Simulation summary

Formula, Symmetry, experiment, Method, Volume [Å³ per atom]
TlBeScS3, Cmcm, -, r2SCAN, 21.6
LiV2O2F3, Cc, -, r2SCAN+U, 10.8
Rb2Bi2PaS6, C2/m, -, r2SCAN+rVV10, 30.6
WRh3, P63/mmc, volume 14.00 Å³/atom (diffraction), r2SCAN, 14.0
Co3Ni2Rh, Fddd, -, r2SCAN, 11.3
ordered CaIn0.5Al0.5, Amm2, -, r2SCAN, 28.7
C14H14Sn, P-1, -, r2SCAN+rVV10, 9.3
Tl5PuSe4, C2/m, -, r2SCAN+rVV10, 30.8
Na2Tl(CO3)(PO4), P21/m, -, r2SCAN, 13.7
TlSr2PuBr8, P2/m, -, r2SCAN+rVV10, 37.2
Sr4ScTi3O12, Im-3m, -, r2SCAN, 12.4
TlHg3Sb2Br3, Pbcm, volume 31.47 Å³/atom (diffraction), r2SCAN+rVV10, 31.9
Pd8Al2Se, P4/mmm, -, r2SCAN, 15.2
Y2CoNi2, Immm, -, r2SCAN, 17.8
KNH2SO3, Pbcm, -, r2SCAN, 12.6
Zr2Fe5SiB2, Pm, -, r2SCAN, 11.5
Ba2Au, P-3m1, -, r2SCAN+rVV10, 48.9
Ti3CoIr2Ga2Al, Amm2, -, r2SCAN, 14.5
BaInBi4, F-43m, -, r2SCAN+rVV10, 34.5
Ag3InTiS4, P-43m, -, r2SCAN+rVV10, 24.9
SrCa5Se6, C2/m, -, r2SCAN+rVV10, 26.6
CaCu2In3, Cmcm, -, r2SCAN, 21.3
Fr4HfSe4, I-42m, -, r2SCAN+rVV10, 43.7
Ca2SbBr, C2/c, -, r2SCAN+rVV10, 31.0